Simulation summary

## trigonal SnGeSi [P3m1], Sn-site Al (AlSn) (next to 4 Ge), on 1 of 8 sublattice sites
PBEsol results
remark: doubtful
substitution energy: -0.1 eV

## trigonal Mg2SSe(11-20) slab [P3m1], slab thickness = 6.2 Å
r2SCAN+D3(BJ) results
remark: doubtful: it includes the strain energy of another functional's geometry
surface energy σ: 0.7 J/m²

## trigonal SnGa2CdO6 [P-3m1], neutral antisite Sn on the Ga sublattice (SnGa), 30 atoms per supercell
PBEsol results
mean outward displacement of first-shell atoms from the defect site: 0.119 Å
largest atomic shift in the host crystal: 0.197 Å

## rhombohedral Al2PAs [R3m]
PBE results
cell volume per atom: 22 Å3/atom

## orthorhombic GeSi3O8 [Cmmm], neutral antisite Ge on the Si sublattice (GeSi) (site 1 of 2), 24-atom host supercell, chemical potentials taken from the elemental phases
LDA results
remark: doubtful: it includes the strain energy of another functional's geometry
E_f: 3.4 eV

## TaZr3Si4 [Pm]
LDA results
density ρ: 7.169 g/cm3
mean distance to the closest neighbouring atom: 2.544 Å
lattice constant a: 6.783 Å
lattice parameter b: 3.738 Å
unit-cell parameter c: 10.36 Å
lattice parameter β (conventional cell): 90.01 degrees

## orthorhombic NbTa3S8 [Pmm2], S-site Se (SeS) (site 1 of 4), on 1 of 16 sublattice sites
optB88-vdW results
remark: doubtful
electronic DOS in a window of about ±0.4 eV centered on the Fermi energy: 0.627 states/eV per atom

## alpha-quartz SiO2 [P3_221]
mBJ results
theoretical max. energy gap near EF: 8.227 eV
theoretical energy of the lowest unoccupied state relative to the highest occupied state: 8.227 eV
experiment: band gap = 8.9 eV (α-quartz)

## cubic InLi(110) slab [Pm-3m], slab thickness = 18.9 Å
LDA results
electronic DOS in a window of about ±0.2 eV centered on the Fermi energy: 0.341 states/eV per atom

## orthorhombic ZrGeTe4 [Cmc2_1]
PET-MAD-S 1.6+D3(BJ) (machine-learned potential) results
cell volume per atom: 30 Å3/atom
experiment: volume = 29.04 Å³/atom (150 K, diffraction)

## orthorhombic PtTi2Ba4O10 [Cmce]
PBEsol0 results
theoretical max. energy gap near EF: 4.430 eV
theoretical energy of the lowest unoccupied state relative to the highest occupied state: 4.430 eV

## tetragonal ZnNiNb3 [I4mm]
PBE results
remark: without LO-TO splitting
maximum zone-center phonon frequency (no LO-TO splitting): 246 cm^-1